First-principles data

| compound | symmetry | system | method | remark | result | measured |
|---|---|---|---|---|---|---|
| Ca3Sc8ThO16 (calcium scandium thorium oxide) | #4 | (101) facet | r²SCAN | - | ionisation energy 3.04 eV | - |
| PbTi3O7 (lead titanium oxide) | #11 | (100) facet | r²SCAN | - | surface energy γ 0.64 J/m² | - |
| AlI3 (aluminum iodide) | #14 | - | r²SCAN+rVV10 | - | bulk elastic modulus 9 GPa | - |
| Ca24Mg7PtO32 (calcium magnesium platinum oxide) | #69 | - | r²SCAN | - | bulk elastic modulus 122 GPa | - |
| KHf2N3 | P-3m1 | - | r²SCAN | - | V/N 13.9 Å³/atom | - |
| BiBO3 | #167 | - | r²SCAN | - | bulk elastic modulus 132 GPa | - |
| HgZn6O7 (mercury zinc oxide) | #173 | - | r²SCAN+rVV10 | - | total magnetic moment per atom 0.00 Bohr magnetons per atom | - |
| PbO | Ibam | - | r²SCAN | - | mass per unit volume 9.00 g/cm^3; signed distance to the hull of all other phases (positive above) 12 meV/atom; E_coh 4.06 eV/atom | PbO (phase not stated): density = 9.53 g/cm³ (specific gravity; yellow lead oxide, sold as litharge), cohesive energy = 662 kJ/mol (heats of formation) |
| Na2FeO4 (sodium iron oxide) | #63 | (111) facet | r²SCAN+U+rVV10 | - | surface energy γ 0.45 J/m² | - |
| ZrGeSi | Cmcm | (010) surface | r²SCAN | on (010), next to Ge and Zr | dissociative adsorption barrier of gas-phase H2 (r2SCAN) 0.74 eV; r2SCAN saddle-point energy for H2 dissociation 0.74 eV; r2SCAN final-state (FS) energy of H2 split into neighbouring adsorbates 0.64 eV | - |
| LaPt2Si (lanthanum platinum silicide) | #141 | (116) facet | r²SCAN | - | surface energy γ 1.10 J/m² | - |
| TbNiSiH2 | #194 | - | r²SCAN | - | modulus of elasticity in shear 78 GPa; Young's modulus E 193 GPa | - |
| PbS2 (lead sulfide) | #164 | (11-21) facet | r²SCAN+rVV10 | - | surface energy γ 0.31 J/m² | - |
| Sr2CrGeO6 | #225 | - | r²SCAN | - | total magnetic moment per atom 0.20 Bohr magnetons per atom | - |
| SbF3 | #40 | - | HSE06 | - | calculated VBM–CBM gap 5.87 eV | optical gap = 4.3 eV (UV-vis-NIR absorption edge) |
| IrPd8Au3Sn12 intermetallic | #10 | - | r²SCAN | - | mass per unit volume 10.25 g/cm^3; signed distance to the hull of all other phases (positive above) 14 meV/atom; E_coh 4.10 eV/atom; D(EF) 0.39 per eV per atom | - |
| Zn3V2O8 | P21/c | - | r²SCAN+U | - | formation enthalpy -2.07 eV/atom | - |
| Ti2InN (titanium indium nitride) | #164 | - | r²SCAN | the magnetic order is undecided | site magnetic moment (max.) 0.07 μ_B; magnetization 0.00 T; spin polarization ratio at the Fermi energy (absolute value) 5 %; energy change from FM to the most stable non-FM ordering 1 meV per magnetic atom | - |
| CaHf7S12 (calcium hafnium sulfide) | #5 | - | r²SCAN | - | formation enthalpy -1.80 eV/atom | - |
| BaHg11 | I41/amd | no spin | r²SCAN | - | mass per unit volume 12.08 g/cm^3; E_coh 0.75 eV/atom; D(EF) 0.39 per eV per atom | - |
| Ca3VO4 | I4/mmm | - | r²SCAN+U | - | formation enthalpy -2.96 eV/atom | - |
| Ca3In2N3 (calcium indium nitride) | #139 | (110) facet | r²SCAN | - | electron work function 3.50 eV | - |
| emplectite BiCuS2 | - | - | PBEsol | - | bulk elastic modulus 62 GPa | - |
| CsRbCu2TiSnO6 | #11 | - | r²SCAN+rVV10 | - | V/N 18.1 Å³/atom | - |
| Ba5NiBi2 intermetallic | #55 | - | r²SCAN | the magnetic order is undecided | total magnetic moment per atom 0.10 Bohr magnetons per atom | - |
| Ba24Sb7H(BO3)8(001) slab | #8 | - | r²SCAN | may be polar | surface energy γ 0.55 J/m² | - |
| LiAgZn4Al2O8 | #4 | - | HSE06 | - | calculated VBM–CBM gap 2.76 eV | - |
| Be3(PO4)2 | R3 | (11-20) surface | r²SCAN | - | surface energy γ 0.96 J/m² | - |
| Al2GeSe4 | #164 | - | HSE06 | - | calculated smallest direct gap 2.25 eV; calculated band gap with SOC 1.70 eV | - |
| CsSnAsTe | #31 | - | r²SCAN+rVV10 | - | mass per unit volume 4.82 g/cm^3; signed distance to the hull of all other phases (positive above) 128 meV/atom; E_coh 2.96 eV/atom | - |
| Sr4Zn2TaSbO10F2 | #8 | - | r²SCAN | - | total magnetic moment per atom 0.00 Bohr magnetons per atom | - |
| KLiY2Ge2S6 | P21/m | - | r²SCAN+rVV10 | - | calculated smallest direct gap 1.69 eV | - |